DFT results

Sr2SiS4 [P2_1/m, #11] was studied in DFT-HSE06, where its calculated least direct gap equals 4.17 eV and its calculated band gap with spin-orbit coupling equals 3.96 eV. Experimentally, it has a band gap of 4.35 eV (monoclinic P21/m, powder, diffuse reflectance).
Within DFT-HSE06, CuBeGaSe3 [Cc, #9] is found to have a calculated least direct gap of 1.85 eV and a calculated band gap with spin-orbit coupling of 1.83 eV.
Within DFT-HSE06, Cs2ZnTe2 [Ibam] is found to have a calculated least direct gap of 3.10 eV and a calculated band gap with spin-orbit coupling of 2.83 eV.
Within DFT-r2SCAN, Ag2MgSnS4 [P-4, #81] is found to have a calculated least direct gap of 2.87 eV.
CuHg2BS4 [I-4] was studied in DFT-HSE06, where its calculated least direct gap equals 1.25 eV.
Al2SiSe [I-42d] was studied in DFT-HSE06, where its calculated least direct gap equals 1.95 eV.
Within DFT-HSE06, BaSn3S4 [Pm] is found to have a calculated least direct gap of 1.28 eV.
Within DFT-HSE06, AgVI3 [R-3, #148] is found to have a calculated least direct gap of 3.60 eV.